DFT results

[r2SCAN] Ba2CaB2O6 [R-3m] (remark: doubtful: the cell is unstable against strain in DFT): elastic constant C11 = 151.4 GPa, elastic constant C12 = 138.1 GPa, elastic constant C13 = 55.34 GPa, elastic constant C33 = 87.04 GPa, elastic constant C44 = 10.82 GPa
[HSE06] K₃ClBr₂ [#164], at a pressure of 0.5 GPa: calculated minimum direct energy gap = 5.796 eV
[HSE06] Hg2Cd2Se3Te [Pm]: average volume per atom = 30.7 Å³ per atom
[HSE12s+SOC] MgCaPt₂Al₂ [#164]: electronic density of states near the Fermi level (within about 0.2 eV) = 0.319 states/eV per atom
[PBE0] InSbSSe₂ [#156]: calculated bandgap energy = 1.39 eV
[LDA] K₂Na₂MgZn₃P₄ [#42], uniaxial [100] strain of +3%: average volume per atom = 20.4 Å³ per atom
[LDA] Al₂PN [#123]: electronic density of states near the Fermi level (within about 0.4 eV) = 0.178 states/eV per atom, highest Gamma-point phonon wavenumber of the calculated cell = 549.7 cm⁻¹
[SevenNet-l3i5 (machine-learned potential)] rhombohedral Sb [R-3m], -1% biaxial strain in the (11-20) plane: average volume per atom = 31.7 Å³ per atom [measured: unstrained Sb (R-3m): volume 29.96 Å³/atom (4 K, diffraction)]
[MACE-MPA-0 (machine-learned potential)] WMoRhPt [Pmmm]: enthalpy of formation = -0.23 eV atom⁻¹
[rVV10] ordered AuBr₁.₅Cl₀.₅ [#6] (remark: without LO-TO splitting): highest optical phonon frequency at Γ = 214 cm⁻¹
[PET-OMAD-S (machine-learned potential)] β-cristobalite silicon(IV) oxide [#122]: elastic Debye temperature θ_D = 481.2 K [measured: SiO2 (hexagonal): Debye temperature 602 K (from elastic constants)]
[PBEsol] La₄SnSe₂S [#139]: compression modulus = 70 GPa
[HSE06] RbLiSnCl₆ [#149], at a pressure of 3 GPa: calculated minimum direct energy gap = 4.480 eV
[HSE06] D022 TaNi₃, biaxially strained by -1.2% in the (001) plane: calculated bandgap energy = 0.00 eV
[HSE06+D3(BJ)] Ca₂GeI₆ [#166], fixed Sr₂GeI₆ cell: lowest optical phonon frequency at Γ (imaginary shown as negative) = -28.72 cm⁻¹
[HSE06] ScNi5 [F-43m]: calculated bandgap energy = 0.00 eV
[PBEsol] LiYSe₂ [#166]: lowest optical phonon frequency at Γ (imaginary shown as negative) = 131.0 cm⁻¹, c-axis κ_lat at room temperature = 1.217 W/(m·K)
[SevenNet-0 (machine-learned potential)] zinc aluminate spinel [#227]: average volume per atom = 9.8 Å³ per atom [measured: volume 9.44 Å³/atom (diffraction)]
[r2SCAN] Mg3CdO4 [Cmmm]: enthalpy of formation = -2.51 eV atom⁻¹
[HSE06] Be₂Cd₃STe₄ [#44], at a pressure of 2 GPa: calculated bandgap energy = 1.89 eV
[PBEsol0] HfTi₂SiO₈ [#35], at a pressure of 4.5 GPa: calculated minimum direct energy gap = 4.132 eV
[PET-OMat-S (machine-learned potential)] Sr₂Mg₂HfScAu₄ [#21]: compression modulus = 57 GPa
[rVV10] BiSbTe₂Br₂ [#6]: m_h* (harmonic average over directions) = 0.726 m_e, G_Hill = 13.77 GPa, Hill-averaged Young's modulus = 35.17 GPa, ν_VRH = 0.277
[LDA] Li2HgSnSeTe3 [Cm] (remark: doubtful): electron effective mass = 0.09 m_e
[CHGNet 0.3.0 (machine-learned potential)] Rb₂CsKAg₄S₄ [#12], biaxially strained by +1% in the (100) plane: average volume per atom = 29.1 Å³ per atom
[PBEsol] Ga₃PO₇ [#160]: ε_s = 9.6
[AK13] CsSbTe2 [R3m]: direction-averaged optical dielectric constant = 9.805, long-wavelength refractive index n_∞ averaged over polarisation directions = 3.131
[HSE06+D3(BJ)] Pt2SnPdSe8 [P-1]: electronic density of states near the Fermi level (within about 0.4 eV) = 0.145 states/eV per atom, mixing energy relative to PtPdSe₄ and PtSnSe₄ in the C2/m structure = 7.503 meV/atom
[PBEsol] SrFe₂SiP [#107]: enthalpy of formation = -0.69 eV atom⁻¹
[HSE06] PdP₂O₆ [#53], uniaxial [100] strain of +3%: calculated bandgap energy = 3.93 eV
[AM05] Au₂CuAl [#123]: average volume per atom = 14.9 Å³ per atom
[HSE06] MnCr₂SnO₆ [#146]: largest local spin magnetic moment μ_spin = 4.344 μB